Simulation summary

When CdCu3O4 (#156) is calculated with DFT (PBE), the mean atomic volume is 12.9 Å³ per atom.
When face-centered cubic Pt is calculated with vdW-DF-cx, the mean atomic volume is 15.2 Å³ per atom. When it is measured, the volume is 15.08 Å³/atom (diffraction).
We ran rigid-ion Morse (force field) on ZrGe3O8 (P2/m) and found that its mean atomic volume is 10.2 Å³ per atom.
We ran DFT-LDA on SiSn (#51) (under uniaxial strain of -3% in the [010] direction) and found that its mean atomic volume is 25.8 Å³ per atom.
We ran DFT (PBEsol) on ZrNb2N3 (Immm) (+2% biaxial strain in the (001) plane) and found that its mean atomic volume is 11.2 Å³ per atom.
We ran MACE-MPA-0 (machine-learned potential) on Ca2AlTaO6 (#123) and found that its mean atomic volume is 11.9 Å³ per atom.
We ran PET-MAD-S 1.6 (machine-learned potential) on AlBNSb (#25) and found that its mean atomic volume is 14.6 Å³ per atom.
When LaScAl2O6 (#155) is calculated with MACE-MPA-0 (machine-learned potential), the mean atomic volume is 10.5 Å³ per atom.
When W2IrPt (#25) (-0.75% (100) biaxial strain) is calculated with DFT (r2SCAN), the mean atomic volume is 15.0 Å³ per atom.
When BePb3S3Se (#160) is calculated with PET-OMAD-S (machine-learned potential), the mean atomic volume is 27.4 Å³ per atom.
We ran DFT (PBE) on CoCuAl (#216) (+1.5% (111) biaxial strain) and found that its mean atomic volume is 14.3 Å³ per atom.
When In5Cl9 (#167) is calculated with PET-OMAD-S (machine-learned potential), the mean atomic volume is 27.0 Å³ per atom. Measurements on it find a volume of 28.01 Å³/atom (diffraction).